{"compound": "rhombohedral SrZr(BO3)2", "space_group": "No. 148", "method": "DD-r²SCANH with spin-orbit coupling", "Eg^dir − Eg (DD-r2SCANH) [eV]": 0.00}
{"compound": "rhombohedral Sr3TaO5", "space_group": "No. 146", "method": "r²SCAN", "volume per atom [Å3/atom]": 16.4}
{"compound": "monoclinic Hf2Nb2C3", "space_group": "No. 12", "method": "r²SCAN+DMFT at 600 K with a fixed double counting", "spectral weight on magnetic ions normalised to the total at the poorer edge of the DMFT energy gap, assigned 0 if there is no gap or a broad band sets it [%]": 0.00}
{"compound": "trigonal HfTa2N4H2", "space_group": "No. 164", "method": "GGA-PBEsol", "magnetic moment [μB/atom]": 0.00}
{"compound": "MnF3", "space_group": "C2/c", "system": "start: HSE06", "method": "DFT (HSE06)", "Eg (HSE06 starting point for G₀W₀) [eV]": 2.55}
{"compound": "BaClF5", "space_group": "P21/m", "system": "(001) surface", "method": "r²SCAN", "VBM depth below vacuum [eV]": 8.84}
{"compound": "orthorhombic NaBiO2", "space_group": "No. 43", "experimental value": "NaBiO2 (C2/c): volume = 15.60 Å³/atom (diffraction)", "method": "optB86b-vdW", "volume per atom [Å3/atom]": 15.2}
{"compound": "orthorhombic Ba2CaRuSb3", "space_group": "No. 47", "method": "r²SCAN", "magnetic moment [μB/atom]": 0.00}
{"compound": "orthorhombic Ti3BO", "space_group": "No. 62", "system": "(201)-oriented surface", "method": "GGA-PBEsol", "surface energy σ [J/m²]": 2.50}
{"compound": "monoclinic MnCu2", "space_group": "No. 12", "method": "r²SCAN", "bulk modulus K [GPa]": 128}
{"compound": "monoclinic BaAl2TeO6", "space_group": "No. 7", "method": "r²SCAN", "calculated Eg [eV]": 3.63}
{"compound": "SrMoO3", "space_group": "C2/c", "method": "r²SCAN", "magnetic moment [μB/atom]": 0.00}